Calculated properties

Compound, Symmetry, System, Method, Result, expt.
Li3Fe2SnO6, P-1, -, r2SCAN, total magnetic moment per atom 0.00 μB/atom, -
Sb2SSeTe, R3m, +0.75% biaxial strain in the (0001) plane, revPBE+D3(BJ), hole eff. mass (directional harmonic avg.) 0.195 m₀, -
theta-Al2O3, C2/m, +3% uniaxial strain along [010], PBE, E(ε) − E(0) 8.336 meV atom⁻¹; tension-positive uniaxial stress 9.130 GPa, -
corundum-type gallia, -, -1.5% (11-20) biaxial strain, GFN1-xTB (tight binding), atomic volume 10.3 A^3/atom, "unstrained Ga2O3 (C2/m): volume = 10.44 Å³/atom (273 K, diffraction)"